According to r2SCAN meta-GGA, AgSc3Cd2 (P4/mmm) has a bulk modulus of 78 GPa. At the DFT (PBEsol) level, Ni5O8 (C2/m) (remark: not the ground state; doubtful) shows a bulk modulus of 165 GPa. According to PET-OMat-S (machine-learned potential), ZnWSe4 (Pnc2) has a bulk modulus of 54 GPa. According to DFT (PBEsol), HfCu2Ba2S5 (C2/m) has a bulk modulus of 63 GPa. At the DFT (PBEsol) level, ordered Cd0.8Hg0.2S0.8Te0.2 (Imm2) shows a bulk modulus of 56 GPa. According to DFT (PBEsol), CuFeZr3 (C2/m) has a bulk modulus of 116 GPa. According to DFT (PBEsol), Zn2CaCs2Se4 (C2/m) has a bulk modulus of 28 GPa. According to DFT (PBEsol), TlHgCl (P4/nmm) has a bulk modulus of 24 GPa. According to DFT (PBEsol), CuZrGe (I4/mmm) has a bulk modulus of 146 GPa. According to rVV10, TaSn2S6 (C2/m) has a bulk modulus of 36 GPa. According to PET-OMat-S (machine-learned potential), RuCu2Al3 (P4/mmm) has a bulk modulus of 139 GPa. At the r2SCAN meta-GGA level, ordered Hf2Ni2AlSb0.5As0.5 (I-4) shows a bulk modulus of 142 GPa. According to DFT (PBEsol), ordered Sc0.25Al0.75N (P-43m) has a bulk modulus of 183 GPa. According to MACE-MPA-0 (machine-learned potential), In2Cu3Pd4 (C2/m) has a bulk modulus of 123 GPa. At the SevenNet-0 (machine-learned potential) level, ZnCo2Si (Cmmm) shows a bulk modulus of 230 GPa. According to BLYP, RhRuHf2 (P4/mmm) has a bulk modulus of 176 GPa. According to DFT (PBEsol), CuAuY2Si2 (P-6m2) has a bulk modulus of 105 GPa. According to SevenNet-0 (machine-learned potential), BiRuO4 (Cmcm) has a bulk modulus of 95 GPa. According to DFT (PBEsol), Cu2Pt3Fe (Cmmm) has a bulk modulus of 222 GPa. At the DFT (PBEsol) level, PtSnGe (F-43m) shows a bulk modulus of 117 GPa. According to r2SCAN meta-GGA, HfTiO4 (I41md) has a bulk modulus of 226 GPa. Experimentally, HfTiO4 (columbite-type (alpha-PbO2), disordered cations, Pbcn) has a bulk modulus of 147 GPa (ceramic, 300 K, high-pressure x-ray diffraction). At the PET-OMAD-S (machine-learned potential) level, Y2VAsO8 (I-4m2) shows a bulk modulus of 133 GPa. According to DFT (PBEsol), Cd2STe (I-42d) has a bulk modulus of 50 GPa. According to EAM (force field), Ni2PdTi2 (P4/mbm) has a bulk modulus of 123 GPa. At the r2SCAN meta-GGA level, ordered K0.5Rb2.5AuBr2 (C2/m) shows a bulk modulus of 13 GPa. According to r2SCAN meta-GGA, cubic antiperovskite SnSr3O has a bulk modulus of 49 GPa. At the PET-OMat-S (machine-learned potential) level, RhZrAs (P-62m) shows a bulk modulus of 171 GPa. At the DFT (PBEsol) level, MnPd3Al4 (P4/mmm) shows a bulk modulus of 166 GPa. At the PET-MAD-S 1.6 (machine-learned potential) level, Sr2RaS3 (P-3m1) shows a bulk modulus of 51 GPa. At the HISS level, Sn2VO6 (C2/m) shows a bulk modulus of 172 GPa. According to PET-OMAD-S (machine-learned potential), ZnLi3Ru2Zr6 (I4mm) has a bulk modulus of 91 GPa. At the PET-OMat-S (machine-learned potential) level, IrCo3Ti4Ge4 (Pm) shows a bulk modulus of 162 GPa.